* ZrPt$_3$SeS$_7$, free-standing 2D crystal: HSE06@PBE (remark: doubtful) ionization energy 6.72 eV
* ordered Hf$_{0.5}$Ti$_{1.5}$N (Amm2, No. 38), (010) surface, 13.9 Å thick film: DFT (r2SCAN) surface energy γ 2.35 J/m²
* Ni-Au-Sn-Bi compound NiAuSn$_6$Bi$_2$ (C2, No. 5), In$_{\mathrm{Sn}}$ defect (site 1 of 3), x_In = 5.56%: DFT-PBEsol D(E) averaged from about 0.4 eV below to about 0.4 eV above E$_F$ 0.443 states/eV per atom
* ordered Ga$_{0.6}$Al$_{0.4}$As$_{0.2}$Sb$_{0.8}$ (Imm2, No. 44), (100) surface, 8.6 Å thick film: DFT (r2SCAN) computed E$_g$ (direct) 0.765 eV
* Y2Si2O7 (P21/m): DFT-PBE computed width of the largest electronic gap close to E$_F$ 5.237 eV, computed E$_{LUMO}$ − E$_{HOMO}$ 5.237 eV
* HfZrSnSe5S, sheet: optB88-vdW computed energy band gap 0.52 eV
* vanadium cobalt silicide (VCoSi) (F-43m, No. 216), (110) surface, 3.8 Å thick film: DFT-PBE surface energy γ 2.54 J/m²
* TlGaSeTe (R3m, No. 160), free-standing 2D crystal, 3 monolayers: DFT (LDA) (remark: doubtful) electron affinity χ 3.91 eV
* cubic Laves phase LuAl$_2$ (Fd-3m, No. 227), V$_{\mathrm{Lu}}^{×}$ defect, in the aluminum-rich limit, using a cell of 24 atoms: DFT (r2SCAN) (remark: doubtful) E$_{form}$ 0.61 eV
* BiSeBr (Pnma, No. 62): rev-vdW-DF2 (remark: doubtful: it relaxed to a cell whose proportions differ from the given one's by over 8%) hole effective mass m$_h$* harmonically averaged over directions 0.750 mₑ
* tantalum molybdenum nitride (TaMoN) (P4/nmm, No. 129), W$_{\mathrm{Ta}}$ defect, x_W = 25%: DFT-PBE lattice parameter a 3.077 angstrom, c-axis length 7.837 angstrom, mean distance between the dopant and its 5 nearest neighbours 2.214 angstrom, relative change in volume per atom -0.782 %
* Sn$_2$GeSeTe$_2$ (P3m1, No. 156), Bi$_{\mathrm{Te}}$ defect (6-fold site), x_Bi = 25%: DFT (r2SCAN) lattice parameter a 4.255 angstrom, c-axis length 11.34 angstrom, mean distance between the dopant and its 6 nearest neighbours 3.186 angstrom, relative change in volume per atom -0.447 %
* Th$_3$B$_2$C$_3$ (P2/m, No. 10), Ga$_{\mathrm{B}}$ defect, 1 out of 8: DFT (r2SCAN) D(E) averaged from about 0.4 eV below to about 0.4 eV above E$_F$ 0.346 states/eV per atom
* titanium niobium oxide (TiNbO$_4$) (I-4m2, No. 119), (100) surface, 7.8 Å thick film: DFT-PBE D(E) averaged from about 0.2 eV below to about 0.2 eV above E$_F$ 0.181 states/eV per atom
* molybdenum nitride (MoN) (P6$_3$/mmc, No. 194), (10-10) surface, 12.4 Å thick film: DFT (r2SCAN) surface energy γ 2.22 J/m²
* Mn2SiGe (P21), (001) surface, 4.6 Å film: DFT-PBE mean distance to the closest neighbouring atom 2.409 angstrom, film thickness measured between the outermost atomic centers 3.332 angstrom, min. internuclear distance 2.362 angstrom
* Ag6AsPO8 (P23): DFT-PBE (remark: doubtful) D(E) averaged from about 0.4 eV below to about 0.4 eV above E$_F$ 0.069 states/eV per atom
* hafnium tantalum boride (HfTaB$_4$) (Immm, No. 71): DFT-PBE D(E) averaged from about 0.4 eV below to about 0.4 eV above E$_F$ 0.228 states/eV per atom
* ordered CsO$_3$Br$_{0.5}$Cl$_{0.5}$ (Cm, No. 8): PBE+D4 (remark: doubtful: it includes the strain energy of another functional's geometry) E$_{form}$ -0.69 eV atom⁻¹
* Ni3Sn-type Mg$_{0.75}$Cd$_{0.25}$, (0001) surface, 7.7 Å thick film: RPBE D(E) averaged from about 0.2 eV below to about 0.2 eV above E$_F$ 0.532 states/eV per atom
* InAl2P3 (Imm2): DFT-PBEsol lattice parameter a 3.959 angstrom, unit-cell parameter b 11.87 angstrom, c-axis length 5.602 angstrom
* Sr2RuPbO6 (C2/m): DFT-PBE (remark: doubtful) largest atomic spin magnetic moment 1.031 μB
* BiSc$_2$SbSe$_2$Te$_4$, free-standing 2D crystal: hybrid DFT (HSE06) (remark: doubtful) electron affinity χ 4.40 eV
* orthorhombic tridymite (SiO2) (C2221), (110) surface, 4.4 Å film: DFT-PBE computed E$_g$ (direct) 5.385 eV [measured: bulk SiO2 (P42/mnm): optical gap = 8.75 eV (single crystal, 290 K, optical absorption threshold)]
* LuGa3 (Pm-3m), (111) surface, 7.2 Å film: DFT (r2SCAN) mean distance to the closest neighbouring atom 2.859 angstrom, film thickness measured between the outermost atomic centers 5.065 angstrom, min. internuclear distance 2.804 angstrom
* GaAl4Sb5 (Cm), Cd substituting for Al (site 1 of 2), 1 in 12: DFT-PBEsol (remark: doubtful) energy of substitution 0.62 eV
* tungsten molybdenum silicide (W$_2$MoSi$_6$) (C222, No. 21), Si$_{\mathrm{W}}^{×}$ defect, 36-site supercell, all Δμ = 0 relative to the elemental phases: SevenNet-l3i5 (machine-learned potential) E$_{form}$ 3.23 eV
* magnesium oxide (MgO) (P4$_2$/mnm, No. 136), V$_{\mathrm{O}}^{×}$ defect, supercell size: 32 atoms: DFT-PBEsol avg. 1NN radial relaxation around the defect (+ outward, − inward) 0.010 angstrom, max. displacement of host atoms 0.049 angstrom
* LaOs2Si2 (I4/mmm): MACE-MPA-0 (machine-learned potential) average volume per atom 18.2 A^3/atom
* Pd4Si3Ge (Pm): MS2 D(E) averaged from about 0.4 eV below to about 0.4 eV above E$_F$ 0.258 states/eV per atom
* gallium aluminum arsenide (GaAl$_2$As$_3$) (P3m1, No. 156), (11-20) surface, 4.0 Å thick film: DFT-PBEsol computed energy band gap 1.73 eV
* NbSiAs (P4/nmm, No. 129), (100) surface, 3.5 Å thick film: DFT (r2SCAN) electron work function 4.30 eV